First-principles data

NaCl-type lanthanum monophosphide by HSE06+D3 -> mean atomic volume 26.4 Å3/atom [expt.: volume 27.34 Å³/atom (diffraction)]
CePO4 (space group P21/c) by revPBE, Reuss's bound, as under hydrostatic pressure -> bulk modulus 86 GPa [expt.: bulk modulus 121 GPa (polycrystal)]